PBE+D3 gives the (11-20) surface of Si2GeSn [R3m] (8.3 Å film, hydrogen-capped) an electron affinity of 3.28 eV.
r2SCAN gives the point defect V$_{\mathrm{Cu}}$[0] (8-fold site) in monoclinic Cu$_3$Se$_2$ [#8] (calculated in a cell of 30 atoms) (remark: doubtful) a density of states within about 0.4 eV of the Fermi level of 0.599 states/eV per atom.
PBE predicts that a (110)-oriented surface of hieratite (K$_2$SiF$_6$) (11.4 Å thin film) has an ionization potential of 8.34 eV.
SCAN predicts that a sheet of HfSn3S6Se2 (remark: doubtful: it includes the strain energy of another functional's geometry) has a formation energy of -0.68 eV per atom.
PBE predicts that a (110)-oriented surface of tetragonal HfZrC$_2$ [#123] (4.7 Å thin film) (remark: doubtful: it includes the strain energy of another functional's geometry) has a surface energy of 1.73 J/m².
r2SCAN predicts that a (010)-oriented surface of monoclinic CaCd$_2$C$_3$N$_6$ [#12] (10.7 Å thin film) has an ionization potential of 5.49 eV.
r2SCAN+SOC predicts that monoclinic LiAgTa$_2$Te$_6$ [#12] has a density of states within about 0.4 eV of the Fermi level of 0.190 states/eV per atom.
PBEsol predicts that tetragonal La$_2$Y$_2$Sc$_3$AlO$_{12}$ [#81] has a volume of 12.0 Å³ per atom.
HSE06 gives N substituting for O (next to 2 Mg and 3 Zn) in MgZnO2 [Amm2] (under -0.5% of biaxial strain in the (10-10) plane, 1 in 16) a calculated widest gap near the Fermi level of 2.390 eV, a calculated gap between filled and empty levels of 0.000 eV, a net spin moment of the cell of 0.998 μB and a largest spin moment on one atom of 0.293 μB. As measured, MgZnO2 (alloy, P63mc) has a band gap of 4.5 eV (film).
PBE gives trigonal TiMoN$_2$ [#156] (remark: doubtful) a largest spin moment on one atom of 0.171 μB.
PET-OMat-S (machine-learned potential) predicts that TaNb2Ru9 [P-3m1] has a volume of 14.8 Å³ per atom.
r2SCAN gives the point defect P$_{\mathrm{O}}$ in pyrite-type IrO$_2$ (x_P = 6.25%) a lattice constant a of 4.966 Å, a mean distance from the doped site to its 3 nearest neighbours of 2.047 Å and a change in volume per atom of 3.749 %.